TaMoS4 (Pm), -2.4% isotropic strain within the (001) plane / PBE+D3(BJ) / average volume per atom 17.1 Å³ per atom
GaAl5P6 (Cm) / PET-MAD-S 1.6 (machine-learned potential) / average volume per atom 20.5 Å³ per atom
Li9Pb4 (P6_3/mmc) / DFT-PBE / average volume per atom 20.5 Å³ per atom
SiGe7 (Pmm2) / PBEsol+D3(BJ) / average volume per atom 22.1 Å³ per atom
cuprite-type silver oxide / DFT-PBE / average volume per atom 18.5 Å³ per atom [experimental value: volume 17.98 Å³/atom (diffraction)]
ZrSi3C4 (P3m1) / DFT-PBEsol / average volume per atom 11.7 Å³ per atom
W2MoGeSi5 (Cm) / DFT-PBE / average volume per atom 14.0 Å³ per atom
rock-salt BaS (Fm-3m), +1.5% biaxial strain in the (001) plane / DFT-PBE / average volume per atom 34.2 Å³ per atom [experimental value: unstrained BaS (Fm-3m): volume 32.58 Å³/atom (diffraction)]
BaZrS2F2 (P4mm) / DFT-PBEsol / average volume per atom 17.3 Å³ per atom
B1 yttrium bismuthide / SCAN / average volume per atom 30.9 Å³ per atom
GaAlSb2 (Cm), +3% uniaxial deformation along [010] / DFT-r2SCAN / average volume per atom 29.7 Å³ per atom
InGaSb2 (P3m1), -3% uniaxial deformation along [11-20] / PET-OMAD-S (machine-learned potential) / average volume per atom 31.1 Å³ per atom
Cu3Ag3Sn2 (Pmm2) / DFT-PBEsol / average volume per atom 16.1 Å³ per atom
BaSrTi2O6 (BST50) (Pm) / PBE+U (remark: doubtful) / average volume per atom 12.8 Å³ per atom
SiSI2 (C2/m), -1.5% uniaxial deformation along [010] / rVV10 / average volume per atom 32.4 Å³ per atom
AuScF4 (Cmmm) / r2SCAN+D3(BJ) / average volume per atom 16.1 Å³ per atom
B3N2As (Imm2) / GFN1-xTB (tight binding) / average volume per atom 8.2 Å³ per atom
BiSb3SeTe5 (Cm), +0.8% isotropic strain within the (010) plane / PBE+D3(BJ) / average volume per atom 31.5 Å³ per atom
NaCl-type silver chloride / PBEsol+D3(BJ) / average volume per atom 19.7 Å³ per atom [experimental value: volume 21.33 Å³/atom (diffraction)]
Na3AlCSe (Ima2), -1% isotropic strain within the (001) plane / MACE-MPA-0 (machine-learned potential) / average volume per atom 20.1 Å³ per atom
RuCo4Si10 (C2/m) / DFT-PBE / average volume per atom 13.2 Å³ per atom
high-temperature clinoenstatite (magnesium metasilicate), +1% uniaxial deformation along [010] / DFT-PBEsol / average volume per atom 10.9 Å³ per atom [experimental value: unstrained MgSiO3 (Pbca): volume 10.39 Å³/atom (diffraction)]
Au (gold) (Im-3m) / EAM (force field) / average volume per atom 17.0 Å³ per atom [experimental value: Au (Fm-3m): volume 16.96 Å³/atom (diffraction)]
Pb2NbSnO6 (P4/mmm) / MACE-MPA-0 (machine-learned potential) / average volume per atom 14.0 Å³ per atom
SnGe3 (P-4m2) / DFT-PBEsol / average volume per atom 25.6 Å³ per atom
Ag3Sn (P-6m2), at 7.5 gigapascals / PBE+D3 / average volume per atom 17.9 Å³ per atom [experimental value: Ag3Sn (Pmmn) at ambient pressure: volume 18.49 Å³/atom (diffraction)]
Ba2FeTaO6 (barium iron tantalate) (P4/mmm) / MACE-MPA-0 (machine-learned potential) (remark: not the ground state) / average volume per atom 13.9 Å³ per atom
Co2PdPtNi2 (P3m1), -1.6% uniaxial deformation along [0001] / SevenNet-0 (machine-learned potential) / average volume per atom 12.6 Å³ per atom
cubic ScPb2TaO6 / DFT (LDA) / average volume per atom 13.0 Å³ per atom
NdFe6Ga6 (Immm) / DFT-PBE / average volume per atom 14.5 Å³ per atom
NbMoS2Se2 (P-6m2), -1.5% isotropic strain within the (0001) plane / rev-vdW-DF2 / average volume per atom 19.3 Å³ per atom
CsCl-type iron monoaluminide, -2% uniaxial deformation along [001] / MACE-MPA-0 (machine-learned potential) / average volume per atom 11.6 Å³ per atom [experimental value: unstrained FeAl (Pm-3m): volume 12.32 Å³/atom (diffraction)]